First-principles data

When the (100) face of AuCu5 (Cmmm) (7.3-Å-thick slab) is calculated with DFT (PBEsol) (remark: doubtful: the k-mesh, or the interpolation on it, may be too coarse), the D(E) averaged from about 0.2 eV below to about 0.2 eV above EF is 0.430 states/eV per atom. When CdMgHg2S3Se (Pm) is calculated with MS2, the directionally averaged hole effective mass (harmonic mean) is 0.220 mₑ and the formation energy referenced to the Amm2 phases of CdHg3S3Se and CdMg3S3Se is 7.008 meV/atom. We ran hybrid DFT (HSE06) on the (111) surface of Rb2PdF6 (Fm-3m) (14.8 Å film) and found that its specific surface energy is 0.1 J/m². When the (001) face of CoPt (P4/nmm) (21.7-Å-thick slab) is calculated with DFT (r2SCAN), the magnetic moment is 1.2 μB/atom. When the (010) face of In3NAsSb (Cm) (6.1-Å-thick slab) is calculated with DFT (PBEsol), the ionization potential (IP) is 4.9 eV. We ran hybrid DFT (HSE06) on a neutral In-on-Sr antisite (17-fold site) in Sr3Ag2In9 (C2/m) (28-atom cell, from the pure elements) (remark: doubtful: it includes the strain energy of another functional's geometry) and found that its ΔEf is 2.1 eV. We ran HSEsol on the (100) surface of Ce2Pd2Pb (P4/mbm) (3.9 Å film) and found that its D(E) averaged from about 0.2 eV below to about 0.2 eV above EF is 1.183 states/eV per atom. When an I-on-Te substitution (next to 2 Hf and 1 Zr) in Hf3ZrS5Te3 (Pm) (substituted fraction x = 1/6) is calculated with vdW-DF2 (remark: doubtful), the total spin moment per cell is 0.009 μ_B and the max. atomic spin moment ms is 0.002 μ_B. We ran DFT (r2SCAN) on Nb3Si2 (P4/mbm) and found that its volume per atom is 16 Å³ per atom. When a neutral vacancy on the Hf sublattice in HfTiZn2 (Fm-3m) (cell size N_atoms = 32) is calculated with WC, the D(E) averaged from about 0.4 eV below to about 0.4 eV above EF is 0.797 states/eV per atom. When a neutral O interstitial defect in SrN6 (Fddd) (56-atom supercell, N-rich conditions) is calculated with rVV10 (remark: doubtful: it includes the strain energy of another functional's geometry), the ΔEf is 0.7 eV. When S substituting for Se (site 2 of 2) in Mg2Cd2Se3Te (C2) (1 in 12) is calculated with DFT (LDA) (remark: doubtful: it includes the strain energy of another functional's geometry), the substitutional energy is -0.3 eV. We ran r²SCAN+D3(BJ)-ATM on a neutral vacancy on the Ba sublattice (site 1 of 2) in barium peroxide (Cmce) (24-atom supercell, O-rich conditions) and found that its ΔEf is 1.3 eV. We ran DFT (PBEsol) on Mn3CuIn4 (I4/mmm) (remark: not the ground state) and found that its volume per atom is 17 Å³ per atom. We ran hybrid DFT (HSE06) on the (11-20) face of SrHSBr (P63mc) (9.3-Å-thick slab) and found that its ionization potential (IP) is 6.8 eV. When Mg2IrAl3 (P63/mmc) is calculated with MACE-MPA-0 (machine-learned potential) (remark: without LO-TO splitting), the ω_max(Γ) is 430 cm-1. When Pt5SnP (P4/mmm) is calculated with rev-vdW-DF2, the D(E) averaged from about 0.4 eV below to about 0.4 eV above EF is 0.373 states/eV per atom. When the (010) face of La3Au2Si4 (C2/m) (8.5-Å-thick slab) is calculated with hybrid DFT (HSE06), the E_vac − EF is 3.4 eV. We ran SOGGA on neutral interstitial O in Sr4TiCoO8 (Cmmm) (cell size N_atoms = 28) and found that its max. atomic spin moment ms is 0.685 μ_B. When Pb2SSe (Cmmm) is calculated with revPBE0, the calculated maximum gap around the Fermi energy is 1.540 eV and the calculated electronic gap between occupied and empty levels is 1.540 eV. Measurements on PbS0.5Se0.5 (alloy, Fm-3m) find a band gap of 0.33 eV (300 K). We ran MACE-MPA-0 (machine-learned potential) on Y4O2IBr3 (Cm) (remark: doubtful: it includes the strain energy of another functional's geometry) and found that its formation energy per atom is -2.3 eV per atom. We ran SOGGA11 on a Bi-on-Sn substitution (next to 4 S and 2 Se) in Hf2Sn2S7Se (Pm) (substituted fraction x = 1/4) (remark: doubtful) and found that its total spin moment per cell is 0.000 μ_B and its max. atomic spin moment ms is 0.000 μ_B. We ran MACE-MPA-0 (machine-learned potential) on VGeO4 (I41md) and found that its modulus of rigidity (Hill average) is 99.77 GPa, its E_VRH is 256.6 GPa, its elastic constant C11 is 367.4 GPa, its elastic constant C12 is 45.80 GPa, its elastic constant C13 is 153.6 GPa and its elastic constant C33 is 385.9 GPa. We ran SCAN+rVV10 on Bi2Si3O9 (P63/m) (remark: doubtful: it includes the strain energy of another functional's geometry) and found that its formation energy per atom is -2.5 eV per atom.